First-principles data

Cs2NaInF6 double perovskite | DFT (LDA) | volume: 16 Å³ per atom [measured: volume = 17.65 Å³/atom (diffraction)]